* cubic BiK$_3$O$_3$ [P2$_1$3, no. 198], -1.5% biaxial strain in the (111) plane: PBEsol computed band gap 3.28 eV
* orthorhombic TaTi$_3$Si$_4$ [Pmmm, no. 47], -3.6% uniaxial strain along [001]: optB88-vdW density of states within about 0.2 eV of the Fermi level 0.582 states/eV per atom
* rhombohedral BiSb$_3$Se$_6$ [R3m, no. 160], -1.5% biaxial strain in the (0001) plane: PBE+D3(BJ) lattice constant c 57.18 Å, density 6.611 g/cm³, mean distance to the nearest neighbour 2.837 Å, shortest distance from Sb to its first shell of neighbours 2.791 Å, longest distance from Sb to its first shell of neighbours 2.970 Å, strain normal to the (0001) plane 1.592 %
* rhombohedral Cu$_3$InO$_2$ [R-3m, no. 166], -1.6% biaxial strain in the (0001) plane: PBEsol density of states within about 0.2 eV of the Fermi level 0.087 states/eV per atom, energy relative to the unstrained cell 1.642 meV/atom, mean in-plane stress, positive in tension -0.981 GPa
* monoclinic Sn$_2$NbTe$_6$ [C2/m, no. 12]: SCAN (remark: doubtful: it includes the strain energy of another functional's geometry) energy of formation -0.16 eV per atom
* monoclinic Ag$_3$AsS$_3$ [C2/c, no. 15], -3% uniaxial strain along [001], other dimensions held: HSE06@PBE computed smallest direct gap 2.689 eV [lab value: unstrained Ag3AsS3 (R3c): smallest direct gap 2.17 eV (optical absorption)]
* trigonal W$_3$TaTi$_2$ [P3m1, no. 156]: PBEsol volume 16.0 Å³ per atom
* rhombohedral VTaLi$_2$O$_6$ [R3, no. 146], +2% uniaxial strain along [0001]: PBE lattice constant a 5.083 Å, lattice constant c 13.98 Å, density 5.443 g/cm³, mean distance to the nearest neighbour 1.863 Å, shortest distance from Ta to its first shell of neighbours 1.877 Å, longest distance from Ta to its first shell of neighbours 1.877 Å
* β-VLi$_3$O$_4$: LDA computed smallest direct gap 4.053 eV [lab value: optical gap 3.87 eV (single crystal, UV-visible transmission edge)]
* Ta5As4 [I4/m]: SCAN (remark: doubtful: it includes the strain energy of another functional's geometry) energy of formation -0.53 eV per atom
* rhombohedral Al$_2$Cu$_3$Ni$_3$ [R-3m, no. 166]: LDA density of states within about 0.2 eV of the Fermi level 0.514 states/eV per atom
* orthorhombic SnGe [Pmma, no. 51], -1.6% uniaxial strain along [100]: PBEsol longest distance from Sn to its first shell of neighbours 2.776 Å, mean transverse strain 0.512 %